DFT results

Task: estimate the DFT (PBEsol) result for CHf2O6 [C2].
Answer: volume 13.2 Å³/atom

Q: What does DFT-LDA give for ordered HgS0.5Se0.5 [P3m1]?
A: The lowest optical phonon at the zone centre (negative if imaginary) is 14.34 cm⁻¹.

Q: What does r2SCAN+rVV10 give for intermetallic MnFeCoNi [Pmm2] (biaxially strained by +0.8% in the (001) plane)?
A: The density of states within about 0.2 eV of the Fermi level is 0.746 states/eV per atom, the mean Fermi velocity is 3.319 10⁵ m/s, the spin polarisation near the Fermi level is -52.42 % and the largest spin moment on one atom is 3.271 μB.

Task: estimate the DFT-LDA result for intermetallic La3Sn [Pm-3m].
Answer: bulk modulus 51 GPa

Q: What does DFT-LDA give for NiSi3P4 [I-42m] (uniaxially strained by +3% along [110])?
A: The volume is 17.3 Å³/atom.
Experimentally, unstrained NiSi3P4 (I-42m) has a volume of 17.22 Å³/atom (diffraction).

Q: What does DFT (PBEsol) give for Cu2PI [R-3m]?
A: The density is 6.806 g/cm³, the mean distance to the nearest neighbour is 2.492 Å, the lattice constant a is 3.695 Å, the lattice constant c is 17.64 Å and the mean distance from the Cu site to its 3 nearest neighbours is 2.369 Å.

Q: What does DFT-LDA give for Ge2BiSbTe5 [R3m] (biaxially strained by -1% in the (0001) plane)?
A: The energy relative to the unstrained cell is 1.582 meV/atom and the mean in-plane stress, positive in tension is -0.811 GPa.

Task: estimate the DFT (PBEsol) result for ZrN (zirconium nitride) [P63/mmc].
Answer: lowest optical phonon at the zone centre (negative if imaginary) 125.5 cm⁻¹

Task: estimate the DFT (PBEsol) result for ScCu2InO4 [C2/m] (-3% biaxial strain in the (010) plane).
Answer: longest distance from In to its first shell of neighbours 2.156 Å and strain normal to the (010) plane 3.139 %

Q: What does DFT (PBEsol) give for TaGe (tantalum germanide) [Fm-3m] (constrained to the HfGe lattice)?
A: The bulk modulus is 105 GPa.

Q: What does PBE+D3(BJ) give for WMoS2Se2 [Pm]?
A: The volume is 18.6 Å³/atom.

Task: estimate the DFT (PBEsol) result for NaAuBr2 (sodium gold bromide) [R-3m].
Answer: volume 24.4 Å³/atom

Q: What does GFN1-xTB (tight binding) give for ordered AlP0.5As0.5 [Ima2]?
A: The volume is 21.4 Å³/atom.

Task: estimate the DFT (PBEsol) result for ordered GeS0.6Te0.4 [R-3m].
Answer: formation energy -0.17 eV/atom

Q: What does EAM (force field) give for intermetallic Mo2Pt3Pd [Pmm2] (biaxially strained by -1% in the (001) plane)?
A: The volume is 15.3 Å³/atom.

Q: What does PBE+D3(BJ) give for TaSTe [R3m]?
A: The lowest optical phonon at the zone centre (negative if imaginary) is 126.3 cm⁻¹.

Q: What does r2SCAN meta-GGA give for face-centered cubic Ni?
A: The magnetic moment is 0.69 μB/atom.
Experimentally, Ni (Fm-3m) has a saturation moment per atom of 0.6 μB (bulk).

Q: What does MACE-MPA-0 (machine-learned potential) give for Pb2AlNbO6 (lead aluminum niobium oxide) [Amm2]?
A: The formation energy is -2.24 eV/atom.

Q: What does GW (G₀W₀@PBEsol) give for ordered In0.5Al1.5O3 [R3] (biaxially strained by +2% in the (0001) plane)?
A: The theoretical smallest direct gap is 5.484 eV.

Q: What does DFT (PBE) give for K4Na4SiGe3As8 [C2] (biaxially strained by -2.4% in the (001) plane)?
A: The energy relative to the unstrained cell is 3.759 meV/atom and the mean in-plane stress, positive in tension is -0.854 GPa.

Q: What does optB86b-vdW give for Co4HfZrSi4 [C2/m] (remark: doubtful: it includes the strain energy of another functional's geometry)?
A: The formation energy is -0.79 eV/atom.

Q: What does DFT (PBE) give for In2S3 (indium sulfide) [Cc]?
A: The density is 3.856 g/cm³, the mean distance to the nearest neighbour is 2.463 Å, the lattice constant a is 12.19 Å, the lattice constant b is 7.047 Å, the lattice constant c is 7.666 Å and the β of the conventional cell is 121.5 °.
Experimentally, In2S3 (I41/amd) has a density of 4.63 g/cm³.

Task: estimate the DFT-LDA result for YAl3O6 (yttrium aluminum oxide) [R3].
Answer: elastic constant C33 330.9 GPa and elastic constant C44 105.8 GPa

Task: estimate the DFT-LDA result for ordered Mg0.6Zn0.4O [I4/mmm].
Answer: electron effective mass 0.27 m_e